LiC6H4O3N·H2O (P21/c): theory against experiment

Volume
- measured: 9.57 Å³/atom (130 K, diffraction)
- calculated, r2SCAN+D4: 9.38 Å³/atom
- calculated, r2SCAN+rVV10: 9.26 Å³/atom